Compound & Space group & Case & Method & Remark & Mean atomic volume [Å^3/atom] & experimental value \\
\hline
1T-PtSe2 & P-3m1 & - & r2SCAN+rVV10 & doubtful: it relaxed to a cell whose proportions differ from the given one's by over 8% & 21 & volume 20.18 Å³/atom (diffraction) \\
GaBN2 & R3m & at 5 GPa & PET-OMat-S (machine-learned potential) & - & 9 & - \\